ordered La<sub>2</sub>S<sub>2</sub>Te<sub>0.5</sub>Se<sub>0.5</sub> (C2/m) by r2SCAN+D4+SOC -> harmonic mean of the directional hole effective masses 1.523 m_0, alloy formation enthalpy from the Immm parent compounds La<sub>2</sub>S<sub>2</sub>Te and La<sub>2</sub>S<sub>2</sub>Se 9.608 meV/atom
Ba<sub>2</sub>O<sub>6</sub>SnZr (Fm-3m) by DFT-PBEsol (remark: without LO-TO splitting) -> highest phonon wavenumber at q = 0 (without LO–TO splitting) 771 cm⁻¹
Ni<sub>3</sub>PdW (Cm) by rVV10 (remark: doubtful: it includes the strain energy of another functional's geometry) -> alloy formation enthalpy from the I4/m parent compounds WPd<sub>4</sub> and WNi<sub>4</sub> 38.91 meV/atom
AlCa<sub>2</sub>NaS<sub>4</sub> (I-42m) by DFT-PBEsol -> average electron effective mass 0.31 m_0
Be2Cd2Se3S (Cm) by PET-MAD-S 1.6+D3(BJ) (machine-learned potential) -> E<sub>f</sub> -0.84 eV per atom
Mg<sub>2</sub>OS (Cm) by SevenNet-l3i5 (machine-learned potential) (remark: without LO-TO splitting) -> highest phonon wavenumber at q = 0 (without LO–TO splitting) 489 cm⁻¹
Cd3HgS3Te (P3m1) by DFT-HSE06 -> theoretical electronic band gap 0.25 eV
Ta2GaSi (R3m) by PET-OMAD-S (machine-learned potential) (remark: doubtful: it relaxed to a cell whose proportions differ from the given one's by over 8%) -> E<sub>f</sub> -0.04 eV per atom
TeZr (P-6m2), +1.5% uniaxial strain along [11-20], other dimensions held by OFR2 -> theoretical electronic band gap 0.00 eV
Ag<sub>2</sub>BaF<sub>8</sub>Ti (P2/m), +1.5% biaxial strain in the (100) plane by DFT-PBEsol (remark: without LO-TO splitting) -> highest phonon wavenumber at q = 0 (without LO–TO splitting) 576 cm⁻¹
N<sub>2</sub>SnY<sub>2</sub> (I4/mmm) by DFT-PBEsol (remark: without LO-TO splitting) -> highest phonon wavenumber at q = 0 (without LO–TO splitting) 473 cm⁻¹
AsGa<sub>2</sub>InP<sub>2</sub> (P1) by OFR2 (remark: doubtful: it includes the strain energy of another functional's geometry) -> alloy formation enthalpy from the C222 parent compounds Ga<sub>3</sub>P<sub>2</sub>As and In<sub>3</sub>P<sub>2</sub>As 16.03 meV/atom
ordered KMgAs<sub>0.5</sub>P<sub>0.5</sub> (P2<sub>1</sub>/m), 2 + 2 superlattice by DFT-r2SCAN -> average electron effective mass 0.20 m_0
GePbSi<sub>4</sub> (Cm) by DFT-r2SCAN -> crystallographic density D<sub>x</sub> 4.672 g/cm3, mean nearest-neighbor separation 2.405 Å, cell length a 13.35 Å, cell parameter along the b axis 4.025 Å, lattice parameter c 5.737 Å, interaxial angle β in the conventional cell 115.3 °
CaRhNiSi2 (I-4m2), +2.4% uniaxial strain along [110] by AM05 -> average volume per atom 15.7 Å³ per atom
Cu<sub>3</sub>LaO<sub>6</sub>Y<sub>2</sub> (C2/m) by DFT-r2SCAN -> ε<sub>∞</sub> (isotropic average) 4.625, directionally averaged long-wavelength refractive index 2.151
Cu<sub>3</sub>GeIn<sub>2</sub> (P6/mmm) by DFT-PBEsol -> E<sub>f</sub> 0.05 eV per atom
PbSnTe2 (R3m), +1.2% uniaxial strain along [1-100] by DFT-PBEsol -> E(ε) − E(0) 0.567 meV/atom, uniaxial stress σ (positive in tension) 0.461 GPa
Cu<sub>2</sub>NiO<sub>4</sub>Pb (P2/m) by PBEsol+U (remark: not the ground state; doubtful: the gap is so narrow that the bands may be crossed or inverted) -> theoretical electronic band gap 0.04 eV
4Hb-TaS2 (P63/mmc), +1% biaxial strain in the (0001) plane by r2SCAN+D3(BJ)-ATM -> theoretical electronic band gap 0.00 eV
Heusler TiPd2Sn (Fm-3m) by DFT (LDA) -> average volume per atom 15.9 Å³ per atom
LiS<sub>8</sub> (P-1), at 3 GPa by r2SCAN+D3(BJ) -> lowest Γ-point phonon frequency excluding acoustic modes (imaginary reported as negative) 44.61 cm⁻¹
VLu2AsO8 (I-4m2) by DFT-r2SCAN -> average volume per atom 12.7 Å³ per atom
ScHfIrCu (F-43m) by MACE-MPA-0 (machine-learned potential) -> average volume per atom 17.2 Å³ per atom
Hf<sub>2</sub>InS (R3m) by PET-MAD-S 1.6 (machine-learned potential) -> E<sub>f</sub> -0.86 eV per atom
ordered Rb<sub>0.5</sub>K<sub>0.5</sub>Se<sub>0.5</sub>S<sub>0.5</sub> (P3m1) by SCAN -> harmonic mean of the directional hole effective masses 2.005 m_0
LiAlSe2 (I4/mcm) by DFT-PBEsol -> E<sub>f</sub> -0.96 eV per atom
Al<sub>4</sub>AsBiSb<sub>2</sub> (R3m) by rev-vdW-DF2 -> E<sub>f</sub> -0.16 eV per atom
CsI<sub>3</sub>K<sub>2</sub> (P-3m1) by DD-RSH-CAM -> theoretical direct band gap 6.411 eV
HfS<sub>3</sub> (P2<sub>1</sub>/m), +3% uniaxial strain along [010] by HSE06+D3 -> cell length a 5.051 Å, cell parameter along the b axis 3.685 Å, lattice parameter c 9.044 Å, crystallographic density D<sub>x</sub> 5.459 g/cm3, mean nearest-neighbor separation 2.321 Å, shortest center-to-vertex distance in the Hf coordination polyhedron 2.589 Å; vs observed: HfS3 (P21/m): a = 5.092, b = 3.595, c = 8.967 Å (diffraction, on the paper's own axes); unstrained HfS3 (P21/m): density 5.7 g/cm³
ordered Mg<sub>0.2</sub>Cd<sub>0.8</sub>Te<sub>0.4</sub>S<sub>0.6</sub> (Cm) by PET-OMat-S (machine-learned potential) -> bulk modulus 44 GPa
PSi (R3m), at 2 GPa by rev-vdW-DF2 -> theoretical electronic band gap 0.00 eV; vs observed: PSi (Cmc21) at ambient pressure: band gap 1.71 eV